DFT results

GaLiSeS in No. 24 was studied in rev-vdW-DF2, where its theoretical energy band gap equals 2.29 eV.
Within HISS, MnTa$_{2}$ in No. 140 is found to have a theoretical energy band gap of 0.00 eV.
CuYOSe in No. 129 (at 5 GPa) was studied in AM05, where its theoretical energy band gap equals 1.58 eV. Experiment gives CuYOSe (P4/nmm) at ambient pressure an optical gap of 2.58 eV (polycrystal, bulk).
TlInSeCl6 in I-4 (-2.4% uniaxial strain along [001], other dimensions held) was studied in GW (G₀W₀@r2SCAN), where its theoretical energy band gap equals 3.62 eV.
Within HSE06, Sn$_{3}$Rh$_{3}$Zr$_{3}$LiNa$_{2}$ in No. 44 is found to have a theoretical energy band gap of 1.61 eV.
Ga$_{5}$AsSb$_{4}$ in No. 119 was studied in r2SCAN0, where its theoretical energy band gap equals 1.29 eV. As measured, GaAs0.2Sb0.8 (alloy, F-43m) has a band gap of 0.68 eV (polycrystal, 300 K, optical).
Within LDA, Sn$_{2}$La in No. 164 is found to have a theoretical energy band gap of 0.00 eV.
Within LDA, Sr$_{2}$LiNTe in No. 123 is found to have a theoretical energy band gap of 0.00 eV.
Within WC, ZrRu in No. 166 is found to have a theoretical energy band gap of 0.00 eV.
Within rVV10, GaAlS3 in Cmc21 is found to have a theoretical energy band gap of 2.31 eV.
Within PBEsol, Al$_{5}$AsSb$_{4}$ in No. 160 (+1.5% shear strain between [0001] and [11-20]) is found to have a theoretical energy band gap of 0.40 eV.
Within LDA, Ga$_{2}$AgLiSe$_{4}$ in No. 121 is found to have a theoretical energy band gap of 0.69 eV. When Li0.5Ag0.5GaSe2 (alloy, I-42d) is measured, the band gap is 2.2 eV.